Simulation summary

* L21 Cu2InLu, (110)-oriented surface: r2SCAN surface energy 1.40 J/m^2
* β-germanium(IV) nitride (space group P6_3/m): r2SCAN+rVV10 E_f -0.23 eV atom⁻¹ [experiment: Ge3N4 (phase not stated): formation enthalpy -65.3 kJ/mol (298 K)]
* CsCl-type MgRh, (110)-oriented surface: r2SCAN surface energy 1.72 J/m^2
* Cu on Ru(0001) at 145 °C and 10 Pa with −1% applied strain: VASP (RPBE) (remark: counted from water less hydrogen) ΔE_O 0.81 eV
* PPd4 (space group P-42_1c), (103)-oriented surface: r2SCAN surface energy 1.51 J/m^2
* cubic Ba2BiO6Sb: HSE06 calculated direct gap E_g^dir 4.00 eV
* Ca3AlP3 (space group Pnma): HSE06 calculated direct gap E_g^dir 1.56 eV
* In2TeO6 (space group P321): a learned potential, on slabs that it relaxed and DFT didn't average surface energy of the equilibrium crystal shape from slabs relaxed with a machine-learned potential rather than DFT 1.54 J/m^2, fractional contribution of the dominant facet family to the Wulff surface area, using MLFF-relaxed rather than DFT-relaxed slabs 37 %, flatness of the equilibrium crystal shape from slabs relaxed with a machine-learning potential rather than DFT 1.05, equilibrium morphology elongation (slabs optimised with an ML potential, not with DFT) 1, Wulff shape sphericity (MLIP-relaxed slabs, no DFT relaxation) 0.95
* Cu2InTh2 (space group P4/mbm), (201)-oriented surface: RPBE dissociative chemisorption energy of CH4 with fragments on neighbouring sites at the RPBE level -0.21 eV
* CF-type AlNaO4Si: r2SCAN average volume per atom 8.8 Å3/atom [experiment: AlNaO4Si (P32): volume 13.44 Å³/atom (300 K, diffraction)]
* rhombohedral perovskite LAO: evGW0 from PBE minimum vertical QP gap in eigenvalue-only self-consistent GW with fixed W (evGW0) 6.52 eV [experiment: band gap 5.6 eV (perovskite)]
* PbS6W2Zr (space group P6_3/m): r2SCAN net spin moment 0.00 μ_B/atom